Simulation summary

compound; space group; system; functional; remark; result; measured
SrZnGe; P63/mmc; -; PBE; -; magnetization M 0.00 Bohr magnetons per atom; -
Cd2NaSb5O14; C2, #5; -; r2SCAN; -; magnetization M 0.00 Bohr magnetons per atom; -
VCrRb2Cl6; C2/m, #12; element: V; PBEsol+U+V (U and V by linear response); -; energy gap at the PBEsol+U+V level 3.16 eV; -
NbHf2InO8; P1, #1; -; r²SCANh; -; average volume per atom 11.5 Å3/atom; -
Be4CdS5; I-4m2, #119; -; PBE; -; formation energy from the elements -0.93 eV atom⁻¹; -
AuCsO2; Cmcm, #63; -; HSE06; -; calculated minimum direct band gap 3.64 eV; -
Se; P-3m1; -; HSE06; -; calculated band gap Eg 0.54 eV; Se (P3121): band gap = 1.89 eV (300 K)
Ti6BeAs2; P-62m; -; r2SCAN; -; magnetization M 0.00 Bohr magnetons per atom; -
TlNa2BSe4; I-4, #82; -; r2SCAN; -; "ρ_calc 4.62 g/cm3; formation energy with respect to competing phases 44 meV/atom; atomisation energy per atom 3.22 eV atom⁻¹"; -
Mg3BN3; P-6m2; -; HSE06; -; calculated band gap Eg 2.61 eV; -
half-Heusler BiMgLi; -; -; HSEsol; -; average volume per atom 25.1 Å3/atom; -
EuSe2; I4/mcm; -; r²SCAN+rVV10; the magnetic order is undecided; magnetization M 2.33 Bohr magnetons per atom; saturation moment per atom = 2.333 μB (tetragonal, single crystal, in a saturating field, 2 K, isothermal magnetisation)
CuMoTi2; P4/mmm, #123; -; PBE; -; K0 143 GPa; -
AuAgPS3; C2, #5; -; r²SCAN+D4; -; magnetization M 0.00 Bohr magnetons per atom; -
CaMn3GeO8; Cm; -; r2SCAN; -; magnetization M 0.08 Bohr magnetons per atom; -
EuMgSiO4; I-4; -; r²SCAN+U, with Eu²⁺ and U = 5 eV; -; band gap calculated using r²SCAN+U with explicit 4f electrons 2.95 eV; -
Cu5O2Cl6; P-1; -; r²SCAN+rVV10; -; formation energy from the elements -0.74 eV atom⁻¹; -
Al3Pt3Ni2; Cmmm, #65; -; the learned potential PET-OMATPES, at its own relaxed structure and not DFT's; -; "atomic volume predicted by a machine-learning interatomic potential 13.37 Å3/atom; MLIP formation energy -0.820 eV atom⁻¹; energy above competing phases from a machine-learned potential 31 meV/atom"; -
Cu3Ba2K2F12; C2/m, #12; -; PBE; -; "ρ_calc 4.27 g/cm3; formation energy with respect to competing phases 33 meV/atom; atomisation energy per atom 4.12 eV atom⁻¹"; -
CdGeAsP; I212121, #24; -; r2SCAN; -; average volume per atom 23.8 Å3/atom; -
Nd2TeS2; P-3m1; -; HSE06; 4f levels left out; calculated band gap Eg 2.32 eV; -
PtSbSe; P213, #198; -; r2SCAN; -; "ρ_calc 10.07 g/cm3; formation energy with respect to competing phases 19 meV/atom; atomisation energy per atom 4.05 eV atom⁻¹; total DOS at the Fermi energy 0.44 per eV per atom"; -
Mg4OF6; P63mc; -; DD-r²SCANH; -; calculated band gap Eg 9.57 eV; -
RuCrBr3Cl3; R3, #146; -; r²SCAN+U; -; "ρ_calc 3.98 g/cm3; formation energy with respect to competing phases 40 meV/atom"; -